First-principles data

formula	space group	case	method	result	experiment
InGaP2	P3m1	-4.5% biaxial strain in the (0001) plane	WC	calculated bandgap energy 0.55 eV	unstrained InGaP2 (alloy, F-43m): band gap 1.9 eV (295 K)
PtS6Zr2	P-31m	-	HSE06+D3	average volume per atom 22.2 Å^3/atom	-